Calculated properties

When Mn₄HfTi [No. 164] is calculated with SevenNet-0 (machine-learned potential), the volume is 13.4 Å³ per atom.
We ran rev-vdW-DF2 on GeCl₃ [No. 148] (at 3 GPa) and found that its volume is 24.8 Å³ per atom.
When Al₂PtRu [No. 42] is calculated with DFT-r2SCAN, the volume is 13.6 Å³ per atom.
When Pb₂FeC₆P₆ [No. 147] is calculated with r2SCAN+rVV10, the volume is 22.3 Å³ per atom.
We ran LAK on SnPb₃Se₄ [No. 139] and found that its volume is 30.9 Å³ per atom.
When GaIn₂P₂As [No. 71] (at 15 GPa) is calculated with DFT-PBEsol, the volume is 17.3 Å³ per atom.
We ran DFT-HSE06 on disilver trioxide (Ag₂O₃) [No. 43] and found that its volume is 12.7 Å³ per atom. Experimentally, it has a volume of 12.36 Å³/atom (diffraction).
We ran DFT-PBEsol on FeRh₅ [No. 123] (at 10 GPa) (remark: not the ground state) and found that its volume is 12.7 Å³ per atom.
We ran BLYP on AlW₂ZrC₄ [No. 12] and found that its volume is 11.3 Å³ per atom.
When Zr₅Te₄ [No. 87] is calculated with DFT-r2SCAN, the volume is 25.4 Å³ per atom. In experiments on it, the volume is 24.74 Å³/atom (293 K, diffraction).
We ran EAM (force field) on Cu₁₅Pd [No. 187] and found that its volume is 12.2 Å³ per atom.
When Ni₃PdTi₂HfSb₄ [No. 6] is calculated with HSE03, the volume is 18.4 Å³ per atom.